Simulation summary

1. WSSe (space group R3m), freestanding sheet, 2L: SCAN (remark: doubtful) electron affinity 4.75 eV
2. HgIn (space group R-3m), (11-20) surface, slab thickness = 7.4 Å: PBE+D3 work function 4.02 eV
3. Li3FeCo2O6 (space group C2/m): HSE06 largest spin moment on one atom 4.013 μB
4. CaCo2P2 (space group I4/mmm), (100) surface, slab thickness = 5.7 Å: r2SCAN work function 4.05 eV
5. CrSiTe3, sheet: revPBE ionization potential 4.91 eV
6. Mg4TeSe3 (space group P-43m), substitutional bismuth on the selenium site (Bi_{Se}), on 1 of 12 sublattice sites: LDA net spin moment of the cell 0.998 μB, largest spin moment on one atom 0.211 μB
7. BiScSTe2 (space group R3m): r2SCAN+rVV10 hole mass (harmonic mean over directions) 0.256 m_e
8. HfGeO4 (space group I41/a), Zr substituting for Hf, 1 in 4: PBE lattice constant a 4.903 Å, lattice constant c 10.65 Å, mean distance from the doped site to its 8 nearest neighbours 2.222 Å, change in volume per atom 0.259 %
9. PbSn2O3 (space group P21/m), freestanding sheet, 1L: HSE06@PBE electron affinity 2.02 eV
10. Cu (copper): r2SCAN volume 11.4 Å³ per atom [experiment: volume = 11.49 Å³/atom (180 K, diffraction)]
11. spinel zinc manganese oxide, neutral manganese-on-zinc antisite defect (Mn_{Zn}), 28-atom supercell: PBEsol (remark: not the ground state) net spin moment of the cell 36.94 μB, largest spin moment on one atom 3.688 μB
12. AuSbTe2 (space group R3m), (11-20) surface, slab thickness = 6.2 Å: PBE density of states within about 0.2 eV of the Fermi level 0.502 states/eV per atom
13. 2H-stannic sulfide (space group P-3m1), freestanding sheet, 2L: PBE+D3 ionization potential 6.77 eV [experiment: SnS2 (P-3m1): ionisation energy = 6.44 eV (single crystal, 300 K, slight surface contamination, possible band bending, XPS)]
14. GaAl3PSbAs2 (space group Pm): r2SCAN volume 23.7 Å³ per atom
15. Si3CGe2 (space group P3m1), substitutional phosphorus on the germanium site (P_{Ge}) (site 2 of 2), with 25% phosphorus: r2SCAN density of states within about 0.4 eV of the Fermi level 0.238 states/eV per atom
16. W2Mo (space group P-3m1): PBEsol lattice constant a 4.451 Å, lattice constant c 2.724 Å
17. alpha′-digallium trisulfide (space group Cc), (010) surface, slab thickness = 9.8 Å: PBE+D3(BJ) (remark: doubtful: it includes the strain energy of another functional's geometry) surface energy 0.63 J/m²
18. CaCdAsBr (space group P-6m2), (11-20) surface, slab thickness = 4.8 Å: HSE06 calculated smallest direct gap 2.744 eV
19. Cu6BrCl5 (space group P31m): GFN1-xTB (tight binding) longitudinal speed of sound in a polycrystal 4.249 km/s, transverse speed of sound in a polycrystal 1.725 km/s, elastic Debye temperature 209.3 K
20. WSeTe (space group P-3m1), freestanding sheet, 1L: LDA hole mass (harmonic mean over directions) 0.446 m_e
21. W2GeSi3 (space group Amm2): PBEsol (remark: doubtful: it includes the strain energy of another functional's geometry) energy of formation -0.32 eV per atom
22. ZrTaC2 (space group P4/mmm), neutral zirconium-on-tantalum antisite defect (Zr_{Ta}), 32-atom supercell, elemental reference states: rev-vdW-DF2 (remark: doubtful: it includes the strain energy of another functional's geometry) defect formation energy -0.76 eV
23. MgCdTe2 (space group P3m1), neutral Cd vacancy, 36-atom cell: r2SCAN mean outward shift of the defect site's first shell of neighbours -0.149 Å, largest shift of a host atom 0.158 Å
24. WTi3O8 (space group Cmmm), neutral vacant titanium site (Va_{Ti}) (site 1 of 2), 24-atom supercell: PBEsol mean outward shift of the defect site's first shell of neighbours 0.124 Å, largest shift of a host atom 0.159 Å
25. IrPdSi2 (space group Pmn21), (100) surface, 8.7 Å film: PBEsol mean distance to the nearest neighbour 2.359 Å, distance between the film's outermost nuclei 6.862 Å, shortest distance between two atoms 2.313 Å
26. w-boron nitride, (11-20) surface, slab thickness = 7.7 Å: HSE06@PBE calculated band gap 5.46 eV [experiment: bulk BN (hexagonal, P63/mmc): band gap = 6.4 eV (approximate)]
27. NiP (space group Pbca): RPBE density of states within about 0.4 eV of the Fermi level 0.373 states/eV per atom
28. TiMoGeSi3 (space group C2): PET-OMat-S (machine-learned potential) bulk modulus 164 GPa
29. In3AlP4 (space group I-42m): revPBE+D3(BJ) (remark: doubtful: it includes the strain energy of another functional's geometry) energy of formation -0.23 eV per atom
30. Ta2CN (space group P3m1), neutral vacant nitrogen site (Va_{N}), 36-atom supercell, elemental reference states: r2SCAN defect formation energy 1.87 eV
31. trigonal Te (space group P3221), I substituting for Te, 1 in 27: PBE+D4 (remark: doubtful: it includes the strain energy of another functional's geometry) substitution energy -0.14 eV
32. 3R-tungsten(IV) sulfide, freestanding sheet, 4L: PBE+D3(BJ) calculated smallest direct gap 1.692 eV [experiment: bulk WS2 (3R, R3m): smallest direct gap = 2.06 eV (77 K, A exciton transition energy, exciton binding not added)]